First-principles data

DFT (r2SCAN) predicts that MgTa2O6 (space group P42/mnm) has a calculated direct band gap of 3.431 eV. Measurements on it find a band gap of 4.28 eV (absorption edge in optical transmission). SevenNet-0 (machine-learned potential) predicts that ordered W₀.₇₅Mo₀.₂₅Fe₂ (space group #156) has an E_form of -0.14 eV atom⁻¹. DFT-PBE gives CsCu2Br3 (space group Cmcm) (-1.2% biaxial strain in the (001) plane) a frequency of the lowest Γ-point optical mode (negative values denote imaginary frequencies) of -33.61 cm^-1, an orientationally averaged electronic relative permittivity εr,∞ of 3.549 and an isotropically averaged refractive index n(λ → ∞) of 1.884. DFT-PBEsol gives W₄Mo₃ (space group #42) (ε_biax = -0.5% in the (001) plane) a cell length a of 3.129 Å, a lattice parameter b of 4.429 Å, a unit cell dimension c of 31.28 Å, a mass density of 15.68 g/cm³, a ⟨dNN⟩ of 2.711 Å and a shortest center-to-vertex distance in the Mo coordination polyhedron of 2.711 Å. PET-MAD-S 1.6 (machine-learned potential) gives Y₂In₅N₇ (space group #166) a frequency of the lowest Γ-point optical mode (negative values denote imaginary frequencies) of 54.17 cm^-1. DFT (r2SCAN) predicts that KInP₂S₇ (space group #5) (ε_biax = -3% in the (010) plane) (remark: doubtful) has a me* of 1.58 mₑ. SevenNet-0 (machine-learned potential) gives ordered AlIn₀.₅Ga₀.₅O₃ (space group #146) (ε_biax = -1% in the (0001) plane) a strain energy Es of 2.705 meV per atom and an average in-plane stress (tensile positive) of -4.385 GPa. DFT-PBE gives a sheet of BN an ionisation energy of 5.82 eV. DFT-PBEsol predicts that ordered Sn₀.₅Ge₀.₅Se (space group #166) (ε_biax = -1% in the (0001) plane) has a calculated electronic band gap of 0.00 eV. DFT-PBEsol gives In₇Bi (space group #187) a V/N of 26.2 Å3/atom. PBE+U gives BaCoO2 (space group P3121) a V/N of 17.1 Å3/atom. Measurements on BaCoO2 (P3121) find a volume of 16.62 Å³/atom (diffraction). hybrid DFT (HSE06) predicts that ordered Sn₀.₇₅Si₀.₂₅O₂ (space group #65) (at a pressure of 20 GPa) has a calculated direct band gap of 3.840 eV. DFT-PBE predicts that GeSi₂ (space group #15) (ε_biax = -1.2% in the (001) plane) has a calculated electronic band gap of 0.39 eV. PET-OMat-S+D3(BJ) (machine-learned potential) predicts that CdHgAsBr (space group #160) (-3.6% uniaxial deformation along [0001]) has a V/N of 30.8 Å3/atom. PBE+D3(BJ) gives CuScBr₄ (space group #12) a mean bond length between the Sc site and its 6 nearest neighbours of 2.659 Å. DFT (r2SCAN) predicts that PtSn4 (space group Ccce) (+3% uniaxial strain along [001], other dimensions held) has an electronic density of states near the Fermi level (within about 0.2 eV) of 0.282 states/eV per atom. DFT-PBE gives Ti₆GaSb (space group #187) (at a pressure of 2.5 GPa) a V/N of 16.8 Å3/atom. PBE+D3(BJ) predicts that ordered Mg₀.₂₅Zn₀.₇₅S (space group #38) has a V/N of 20.1 Å3/atom. DFT (r2SCAN) predicts that CdGeAs₂ (space group #39) has an E_form of -0.12 eV atom⁻¹. When CdGeAs2 (I-42d) is measured, the formation enthalpy is -64.8 kJ/mol. PBE+D3(BJ) predicts that ordered W₀.₂Mo₀.₈S₂ (space group #8) (ε_biax = +1% in the (100) plane) has a longest Mo–neighbour distance in the first coordination sphere of 2.410 Å and an εzz (z normal to the (100) plane) of -0.513 %. DFT-PBEsol predicts that Hf₃SnO₈ (space group #42) has a hole effective mass mh* harmonically averaged over directions of 1.440 mₑ. DFT-PBE gives Ta2PbSiGe4 (space group P-42m) a cell length a of 5.993 Å, a unit cell dimension c of 5.956 Å, a mass density of 6.890 g/cm³, a ⟨dNN⟩ of 2.522 Å, a shortest center-to-vertex distance in the Pb coordination polyhedron of 2.855 Å and a longest Pb–neighbour distance in the first coordination sphere of 2.855 Å. MACE-MPA-0 (machine-learned potential) predicts that BiIn₃O₆ (space group #146) (ε_biax = +2.4% in the (112̄0) plane) has a V/N of 14.4 Å3/atom. DFT (r2SCAN) gives KAgF₂ (space group #164) a mass density of 4.623 g/cm³, a ⟨dNN⟩ of 2.535 Å, a cell length a of 3.481 Å, a unit cell dimension c of 6.330 Å and a mean bond length between the F site and its 6 nearest neighbours of 2.559 Å. DFT (LDA) predicts that CoCdSb2S2 (space group Pm) (-2% biaxial strain in the (001) plane) has an electronic density of states near the Fermi level (within about 0.2 eV) of 0.265 states/eV per atom, a strain energy Es of 7.524 meV per atom and an average in-plane stress (tensile positive) of -2.983 GPa. DFT-PBE predicts that a sheet of ordered W₀.₅Mo₀.₅Se₂ (in-plane strain: +2%, biaxial) has an electron affinity of 4.04 eV. HSE06@PBE gives HfSnO₄ (space group #13) a calculated electronic band gap of 5.17 eV. DFT (LDA) gives ordered Si₀.₅Ge₀.₂₅Sn₀.₂₅ (space group #51) (+0.8% uniaxial deformation along [100]) a longest Si–neighbour distance in the first coordination sphere of 2.413 Å and a mean transverse strain ε_trans of -0.198 %. rev-vdW-DF2 gives ordered Ge₀.₅Sn₀.₅S₀.₇₅Se₀.₂₅ (space group #6) (remark: doubtful: the gap is so narrow that the bands may be crossed or inverted) a calculated direct band gap of 0.110 eV. rSCAN gives Fe₅Co₄Ni (space group #166) (remark: doubtful: the average over energy may be far from the value at the Fermi level itself, and can even change the other way) an electronic density of states near the Fermi level (within about 0.2 eV) of 0.800 states/eV per atom and an electron spin polarization in an energy window around EF of -65.17 %. PET-OMat-S (machine-learned potential) predicts that PdSi (space group #59) has a V/N of 14.4 Å3/atom. In experiments on PdSi (Pnma), the volume is 14.65 Å³/atom (diffraction). DFT-PBEsol gives ordered PbS₀.₅Se₀.₅ (space group #166) (ε_biax = +0.5% in the (0001) plane) a V/N of 27.1 Å3/atom.